Calculated properties

formula & space group & case & theory & remark & result & experimental value \\
\hline
monoclinic KLu(SO4)2 & No. 5 & - & HSE06 & - & computed electronic band gap 7.70 eV & - \\
monoclinic AgVP2Se6 & No. 5 & - & r²SCAN+rVV10 & - & energy of exfoliation 15.3 meV/Å² & - \\
orthorhombic Th2ReOs3 & No. 38 & - & r2SCAN & - & formation energy -0.23 eV per atom & - \\
tetragonal TlPb2CmTe4 & No. 139 & compare: mixture & PBE against the same mixture & - & PBE energy relative to the mixture of competing phases 45 meV per atom & - \\
orthorhombic AlTiMoO6 & No. 65 & - & r2SCAN & - & average volume per atom 10.1 Å³/atom & - \\
triclinic LiMn2GeO6 & No. 2 & - & r²SCAN+U & - & density ρ 4.58 g/cm³; energy relative to the most stable decomposition products 21 meV per atom & - \\
tetragonal Tl3BaCl5 & No. 139 & - & r2SCAN & - & high-frequency dielectric constant ε∞ (r2SCAN) 4.03 & - \\
tetragonal BeAl2C2 & No. 122 & - & r2SCAN & - & average volume per atom 10.0 Å³/atom & - \\
monoclinic Pb2CdO2Br2 & No. 12 & - & r²SCAN+rVV10 & - & formation energy -1.27 eV per atom & - \\
MgAlCrO4 spinel & No. 74 & - & r2SCAN & - & formation energy -2.94 eV per atom & - \\
monoclinic NaCrCl2 & No. 13 & - & r²SCAN+rVV10 & - & average volume per atom 24.9 Å³/atom & - \\
KPt2S3 & R-3m & - & r²SCAN+rVV10 & - & formation energy -0.78 eV per atom & - \\
tetragonal Hf2MnCu & No. 123 & - & r2SCAN & - & average volume per atom 17.3 Å³/atom & - \\
tetragonal Co2VO6 & No. 136 & - & r2SCAN & - & average volume per atom 8.9 Å³/atom & - \\
BaMg2Sb2 & I4/mmm & - & HSEsol & - & computed direct band gap 1.06 eV; computed fundamental gap including spin–orbit effects 0.68 eV; density ρ 4.77 g/cm³; energy relative to the most stable decomposition products 40 meV per atom & BaMg2Sb2 (Al2CaSi2 type, P-3m1): density 4.47 g/cm³ (X-ray density) \\
Li6LuSb3 & R-3m & - & r²SCAN+rVV10 & - & net spin moment 0.00 Bohr magnetons per atom & - \\
Cs2AgF6 & I4/mmm & - & HSE06 & - & computed electronic band gap 2.28 eV & - \\
cubic YH3 (yttrium trihydride) & No. 221 & - & r2SCAN & - & formation energy -0.30 eV per atom & YH3 (hexagonal, P-3c1): formation enthalpy -265.7 kJ/mol (298 K) \\
cubic EuB6 (europium hexaboride) & No. 221 & - & r2SCAN & - & site magnetic moment (max.) 6.73 μB; spontaneous magnetization 1.11 T; abs((N_↑ − N_↓)/(N_↑ + N_↓)) at EF 85 %; ferromagnetic stabilization energy relative to the lowest competing magnetic order 4 meV per magnetic atom & saturation magnetisation 1.1 T (low temperature) \\
tetragonal NdTc2Si2 & No. 139 & - & r2SCAN & 4f moments left out; the magnetic order is undecided & site magnetic moment (max.) 0.52 μB; spontaneous magnetization 0.16 T; abs((N_↑ − N_↓)/(N_↑ + N_↓)) at EF 7 %; ferromagnetic stabilization energy relative to the lowest competing magnetic order 4.5 meV per magnetic atom & - \\
orthorhombic LiNbO3 (LN) & No. 62 & - & PBE & - & average volume per atom 11.4 Å³/atom & LiNbO3 (R3c): volume 10.55 Å³/atom (diffraction) \\
rhombohedral NaNiSe2 & No. 166 & - & r²SCAN+rVV10 & - & density ρ 5.17 g/cm³; energy relative to the most stable decomposition products 40 meV per atom; cohesive energy 3.52 eV per atom; density of states at the Fermi level 0.35 per eV per atom & - \\
monoclinic CaTa2O6 (calcium metatantalate) & No. 14 & - & PBE & - & net spin moment 0.00 Bohr magnetons per atom & - \\
MnRuSb & P4/nmm & - & r2SCAN & - & density ρ 8.35 g/cm³; cohesive energy 4.27 eV per atom; density of states at the Fermi level 0.283 per eV per atom & - \\
Li2WS4 & I-4 & - & LDA & - & average volume per atom 20.7 Å³/atom & - \\
rhombohedral Mg2Ni3F12 & No. 148 & - & r²SCAN+U & - & formation energy -2.61 eV per atom & - \\
orthorhombic KAuSe & No. 63 & - & r2SCAN & - & density ρ 5.81 g/cm³; cohesive energy 3.12 eV per atom & - \\
half-Heusler LiMgBi & No. 216 & - & HSE06 & - & computed direct band gap 1.07 eV & band gap 0.4 eV (antifluorite type) \\
Pt5C2O2Cl10 & P-1 & - & r²SCAN+D4 & - & density ρ 5.39 g/cm³; energy relative to the most stable decomposition products 52 meV per atom & - \\
tetragonal ordered LiI0.75Br0.25 & No. 121 & - & r²SCAN+rVV10 & - & formation energy -1.45 eV per atom & - \\
monoclinic V2O5 (vanadia) & No. 9 & - & r2SCAN & - & density ρ 2.27 g/cm³; energy relative to the most stable decomposition products 42 meV per atom; cohesive energy 5.80 eV per atom & V2O5 (orthorhombic, Pmmn): density 3.35 g/cm³ (theoretical density), cohesive energy 3802 kJ/mol (atomization energy at 0 K) \\
monoclinic MgCo2V2O8 & No. 12 & - & derived from the filling of voids (a learned potential's choice of filling) & - & interstitial lithium storage capacity 71 mAh/g & - \\